Calculated properties

Crystal; Space group; Functional; Calculated energy band gap [eV]; measured
NbGe2; P6222; r2SCAN+rVV10; 0.00; band gap 0 eV (a metal, no gap)